Q: What does DFT (LDA) give for InGaAl2N3As (space group Pm, #6)?
A: The V/N is 14.0 Å³ per atom.

Task: estimate the HISS result for CsRbPdCuCl6 (space group I-4m2).
Answer: V/N 25.6 Å³ per atom

Task: estimate the r²SCAN+D3(BJ) result for Cd2Ga2S5 (cadmium gallium sulfide) (space group P-3m1, #164).
Answer: V/N 21.2 Å³ per atom

Q: What does HISS give for MgIr2Sn2 (space group P-3m1)?
A: The V/N is 18.4 Å³ per atom.

Q: What does optPBE-vdW give for HfMo2CN2 (space group I4mm, #107)?
A: The V/N is 11.2 Å³ per atom.

Q: What does optB88-vdW give for the V-Nb compound VNb2 (space group I4/mmm, #139)?
A: The V/N is 16.6 Å³ per atom.

Q: What does DFT-PBEsol give for Na2ZnOTe (space group P4/mmm, #123)?
A: The V/N is 18.0 Å³ per atom.

Q: What does DFT-PBEsol give for Sr2SSe (space group R-3m, #166)?
A: The V/N is 28.2 Å³ per atom.

Task: estimate the MACE-MPA-0 (machine-learned potential) result for the Ti-Re-Ni compound Ti3ReNi2 (space group P4/mmm, #123).
Answer: V/N 14.2 Å³ per atom

Q: What does r²SCAN+D3(BJ) give for monoclinic gallium(II) telluride?
A: The V/N is 30.5 Å³ per atom.
In the lab, it shows a volume of 29.94 Å³/atom (diffraction).

Task: estimate the DFT-PBEsol result for the Y-V-Ga compound YV2Ga2 (space group I4/mmm, #139) (pressure: 15 GPa).
Answer: V/N 15.4 Å³ per atom

Task: estimate the PET-OMat-S+D3(BJ) (machine-learned potential) result for Mg2ZnCd3S2Se4 (space group P1).
Answer: V/N 25.4 Å³ per atom

Q: What does WC give for SrAuPdSi2 (strontium gold palladium silicide) (space group I-4m2, #119)?
A: The V/N is 18.9 Å³ per atom.

Task: estimate the DFT-r2SCAN result for trinickel silicide (Ni3Si) (space group Fm-3m, #225).
Answer: V/N 10.5 Å³ per atom

Q: What does DFT (LDA) give for Co3Si (cobalt silicide) (space group P6_3/mmc, #194)?
A: The V/N is 9.9 Å³ per atom.

Q: What does DFT-PBEsol give for HgZn5Te6 (mercury zinc telluride) (space group C222, #21)?
A: The V/N is 28.9 Å³ per atom.

Task: estimate the AM05 result for Ba3Cd2Sb4 (space group C2/m).
Answer: V/N 34.3 Å³ per atom
When it is measured, the volume is 34.31 Å³/atom (120 K, diffraction).

Task: estimate the DFT-PBEsol result for the Mo-Ag-Cu compound MoAgCu2 (space group Pmm2, #25).
Answer: V/N 13.9 Å³ per atom

Q: What does DFT-PBEsol give for Bi2O3 (space group P-421c)?
A: The V/N is 16.9 Å³ per atom.
Experimentally, it has a volume of 16.88 Å³/atom (diffraction).

Q: What does PET-OMat-S (machine-learned potential) give for CaNiSi (space group P4/nmm)?
A: The V/N is 18.7 Å³ per atom.

Q: What does r²SCAN+SOC give for the Nb-Cr-Mo compound Nb2Cr3Mo (space group R-3m, #166)?
A: The V/N is 14.6 Å³ per atom.

Task: estimate the r²SCAN+rVV10+SOC result for Mg2Pb2SnS5 (magnesium lead tin sulfide) (space group R3m, #160) (-1.2% strain applied along the [0001] axis).
Answer: V/N 22.2 Å³ per atom

Q: What does DFT-PBEsol give for Sr2SnPbSi (strontium tin lead silicide) (space group Pm, #6) (+1.2% isotropic strain within the (010) plane)?
A: The V/N is 30.6 Å³ per atom.

Q: What does DFT-r2SCAN give for the Mg-Au-Cu compound Mg2AuCu (space group Fm-3m, #225)?
A: The V/N is 16.3 Å³ per atom.

Task: estimate the MACE-MPA-0 (machine-learned potential) result for the Ni-Ag-Al compound NiAgAl4 (space group P4/mmm, #123).
Answer: V/N 17.0 Å³ per atom

Task: estimate the LAK result for Ba3PtN (barium platinum nitride) (space group Pm-3m, #221).
Answer: V/N 32.7 Å³ per atom

Q: What does HSE06+D3 give for C2HgN2S2 (space group C2/m)?
A: The V/N is 20.7 Å³ per atom.
As measured, it has a volume of 20.12 Å³/atom (diffraction).

Q: What does DFT (LDA) give for TaNi (space group Cmcm)?
A: The V/N is 13.8 Å³ per atom.

Q: What does GFN1-xTB (tight binding) give for face-centered cubic platinum?
A: The V/N is 17.3 Å³ per atom.
When it is measured, the volume is 15.08 Å³/atom (diffraction).

Q: What does DFT-r2SCAN give for germanium carbide (GeC) (space group R3m, #160)?
A: The V/N is 11.9 Å³ per atom.

Q: What does DFT-HSE06 give for SnSiGe2 (space group Pmn2_1, #31)?
A: The V/N is 24.8 Å³ per atom.

Task: estimate the DFT-PBEsol result for the Ni-Pt-Mn compound Ni2PtMn (space group P4/mmm, #123).
Answer: V/N 12.1 Å³ per atom